YAsTe3 [P21/m] by r2SCAN+rVV10 → elastic shear modulus 15 GPa, Young modulus 37 GPa
CaSnO3 [C2/m] by DFT (r2SCAN) → E_f -2.35 eV atom⁻¹
NaIrO3 [Cmcm], (011) surface by r2SCAN+rVV10 → E_surf 1.10 J/m²
SiP2O7 [P63/m] by r2SCAN+rVV10 → V/N 11.4 A^3/atom [expt.: SiP2O7 (P21/c): volume 10.88 Å³/atom (diffraction)]
Li4Sn3S8 [R-3m] by the study of doping limits (r2SCAN, against HSE06's band edges) → E_CBM − E_pin for n-type doping 0.12 eV, p-type Fermi-level pinning energy above the valence-band maximum 1.04 eV, minimum of the electron and hole doping limits 0.12 eV
CaLaFeSnO6 [Pc] by r2SCAN+U → highest magnetic moment on any atom 4.01 Bohr magnetons, magnetization 0.00 T, magnetic energy difference ΔE = E_other − EFM (lowest-energy other order) -20 meV per magnetic atom
SrAu2O4 [I41/a] by DFT (r2SCAN) → V/N 14.1 A^3/atom [expt.: volume 13.88 Å³/atom (diffraction)]
V3WSb4O20 [P2] by r2SCAN+rVV10 → calculated band gap Eg 0.00 eV
Zr2PdGa3 [Cm] by DFT (r2SCAN) → E_f -0.72 eV atom⁻¹
LiSbTe2 [R-3m] by r2SCAN+rVV10 → bulk modulus 35 GPa
ScTiGe [I4/mmm] by DFT (r2SCAN) → bulk modulus 101 GPa
MgSb2(PO4)2(OH)2 [P1] by DFT (r2SCAN) → net spin moment 0.00 μ_B/atom
Sc5Ge3N [P63/mcm] by DFT (r2SCAN) → net spin moment 0.00 μ_B/atom
HfSn7O16(110) surface [Immm] by DFT (r2SCAN) → E_surf 1.47 J/m²
SrMg [Pm-3m], (210) surface by r2SCAN+rVV10 → work function Φ 2.87 eV
Ga3SiCN3 [Pm] by DFT (r2SCAN) → net spin moment 0.00 μ_B/atom
Ce3Si4 [Immm] by DFT (r2SCAN) → V/N 22.5 A^3/atom
SrBiS2F [P4/nmm] by r2SCAN+rVV10 → net spin moment 0.00 μ_B/atom
LiScSe2 [R-3m] by DFT (r2SCAN) → crystallographic density Dx 4.22 g/cm³, signed distance to the hull of all other phases (positive above) -64 meV per atom
ErAuAl4Si2 [R-3m] by DFT (r2SCAN) → transport spin polarization (negative if minority spins dominate) 0.00 %, lowest intraband plasma frequency over all polarization directions 2.15 eV, max. eigenvalue of the ωp tensor 5.08 eV, resistivity–mean free path product 22.9 10⁻¹⁶ Ω m², ρλ along the best axis 16.6 10⁻¹⁶ Ω m², ρλ figure of merit along the least favorable axis 94.9 10⁻¹⁶ Ω m²
YHfN2 [R-3m] by DFT (r2SCAN) → net spin moment 0.00 μ_B/atom
SrCeN2 [R-3m] by r2SCAN+rVV10, without spin-orbit coupling, averaged at 300 K, over all directions → average effective mass of holes 1.06 m₀
HgCd2Te3 [Cc] by DFT (r2SCAN) → ε∞ (r2SCAN) 9.36
TlBiO3 [R3c] by rev-vdW-DF2 → V/N 15.7 A^3/atom